Calculations on Rb2TlSbI6 (R3) with r²SCAN yield a ρ_calc of 4.30 g cm⁻³ and a cohesion energy of 2.36 eV atom⁻¹.
With r²SCAN, we obtain for Mn4Ni2RuPd (I4/mmm) a largest atom-resolved magnetic moment of 3.71 Bohr magnetons, a μ_0M_s of 0.00 T, an absolute value of the spin polarization at EF of 0.0 % and an energy change from FM to the most stable non-FM ordering of -12 meV per magnetic atom.
With HSEsol, we obtain for RbTlTe2 (I4/mcm) a calculated band-gap energy of 0.86 eV.
With r²SCAN+rVV10, we obtain for RbTiI3 (P63/mmc) a net magnetization of 0.00 Bohr magnetons per atom.
Calculations on Cs2CrF4 (Immm) with r²SCAN+U yield an enthalpy of formation of -2.88 eV atom⁻¹.
Calculations on Cr3Ir (Pm-3n) (no spin) with GGA-PBE yield a volume of 12.5 Å^3/atom. Measurements on Cr3Ir (Pm-3n) find a volume of 12.85 Å³/atom (diffraction).
Calculations on fcc Ir (Fm-3m) with GGA-PBE yield a net magnetization of 0.00 Bohr magnetons per atom.
Calculations on CsCu2F6 (I41/amd) with r²SCAN yield a volume of 14.8 Å^3/atom.